DFT results

| Crystal | Symmetry | Case | Theory | Remark | Result | experimental value |
|---|---|---|---|---|---|---|
| ordered Ba0.5Ca0.5TiO3 | No. 225 | - | PBEsol | - | mean electron mass 0.55 electron masses | - |
| rock-salt CrN | No. 225 | - | PBE | not the ground state; doubtful | volume 9.1 Å³ per atom | volume = 8.92 Å³/atom (diffraction) |
| VRuO4 | No. 65 | (001)-plane biaxial strain: +3% | PBEsol | - | volume 10.2 Å³ per atom | - |
| CdI2 | - | sheet | PBEsol | - | ionization potential 6.28 eV | - |
| 2H-WSe2 | - | (0001)-plane biaxial strain: +0.5% | PBE+D3(BJ) | without LO-TO splitting | top optical phonon 304 cm⁻¹ | unstrained WSe2 (P63/mmc): highest zone-centre phonon = 310 cm⁻¹ (resonant Raman scattering) |
| fcc W | - | - | PBE | - | volume 16.4 Å³ per atom | W (Im-3m): volume = 15.85 Å³/atom (diffraction) |
| AlIn5Li6 | No. 156 | - | PBE | - | energy of formation -0.25 eV per atom | - |
| FeNi | No. 166 | - | rSCAN | - | density of states within about 0.2 eV of the Fermi level 0.911 states/eV per atom; mean Fermi velocity 3.598 10⁵ m/s; spin polarisation near the Fermi level -70.94 %; largest spin moment on one atom 2.865 μB | Fe0.5Ni0.5 (alloy, Fm-3m): ordered moment = 2.6 μB (for Fe, neutron diffraction and magnetometry) |
| B2 RuHf | Pm-3m | - | PBEsol | - | volume 16.5 Å³ per atom | volume = 16.90 Å³/atom (diffraction) |
| cubic perovskite RbZnF3 | Pm-3m | +2% biaxial strain in the (110) plane | PBEsol | - | lowest optical phonon at the zone centre (negative if imaginary) 103.2 cm⁻¹; mean electronic relative permittivity 2.542; long-wavelength refractive index (mean over directions) 1.594 | unstrained RbZnF3 (Pm-3m): refractive index = 1.508 (powder, at 589 nm, grain immersion) |
| W3Ni | No. 225 | - | PBE | - | energy of formation 0.26 eV per atom | - |
| siegenite (Ni2CoS4) | - | (100)-plane biaxial strain: -1% | LDA | - | density of states within about 0.4 eV of the Fermi level 0.559 states/eV per atom; energy relative to the unstrained cell 1.925 meV/atom; mean in-plane stress, positive in tension -2.381 GPa | - |
| Sr3HfTi2O9 | P4/mmm | +1.6% biaxial strain in the (110) plane | HSE06 | - | theoretical band gap 3.15 eV | - |
| Co2RhRu | No. 156 | (0001)-plane biaxial strain: -1.5% | PBE | - | net moment 0.79 μB per atom | - |
| Bi2MnP2I2 | No. 166 | (0001)-plane biaxial strain: -0.5% | LDA | - | volume 25.4 Å³ per atom | - |
| Pb2CoMnLa2 | No. 115 | - | WC | - | net moment 0.78 μB per atom | - |
| ordered Mg0.5Cd0.5ZnSiO4 | No. 5 | (010)-plane biaxial strain: -0.5% | r²SCAN | - | theoretical smallest direct gap 3.306 eV | - |
| SbGaS3 | No. 161 | under an applied pressure of 0.5 GPa | PBE0@PBE | - | theoretical band gap 1.82 eV | - |
| CuAuY2Sb4 | No. 115 | (001)-plane biaxial strain: +2% | PET-MAD-S 1.6 (machine-learned potential) | - | energy relative to the unstrained cell 4.858 meV/atom; mean in-plane stress, positive in tension 1.708 GPa | - |
| Si2CGe | P63mc | - | LAK | - | density of states within about 0.2 eV of the Fermi level 0.144 states/eV per atom | - |
| CaCu5-type Ni5La | - | under an applied pressure of 8 GPa | LDA | doubtful | net moment 0.00 μB per atom | - |
| W3NbCN3 | No. 156 | - | WC | - | density of states within about 0.2 eV of the Fermi level 0.383 states/eV per atom | - |
| BiGa2Cl | No. 187 | - | vdW-DF-C09 | - | density of states within about 0.2 eV of the Fermi level 0.300 states/eV per atom | - |
| MnFe2AsO6 | No. 146 | - | PBE+U | - | energy of formation -1.73 eV per atom | - |
| FeNd3O6 | No. 36 | - | PBE+U | - | lattice constant a 9.271 Å; lattice constant b 11.62 Å; lattice constant c 5.664 Å | - |
| ordered In0.5Al0.5Sb | No. 160 | - | PBE | - | volume 33.2 Å³ per atom | - |
| Heusler Pd2LiGe | No. 225 | - | PBEsol | - | density of states within about 0.2 eV of the Fermi level 0.445 states/eV per atom; mean Fermi velocity 7.156 10⁵ m/s; shear modulus (Hill average) 24.82 GPa; Young's modulus (Hill average) 70.22 GPa; elastic constant C11 138.7 GPa; elastic constant C12 135.4 GPa | - |
| Mn3NiTe4 | No. 12 | - | LDA | - | energy of formation 0.02 eV per atom | - |
| GaScO3 | No. 161 | at the lattice parameters of ScAlO3 | PBEsol | - | theoretical smallest direct gap 4.833 eV | - |
| SrMg2 | Cmcm | - | optB88-vdW | - | density of states within about 0.4 eV of the Fermi level 0.683 states/eV per atom | - |
| zinc-blende CdTe | F-43m | - | MACE-MPA-0 (machine-learned potential) | - | volume 36.8 Å³ per atom | volume = 34.01 Å³/atom (diffraction) |
| La2SSe2 | P-6m2 | +2.4% biaxial strain in the (10-10) plane | PBE | - | lowest optical phonon at the zone centre (negative if imaginary) -59.76 cm⁻¹ | - |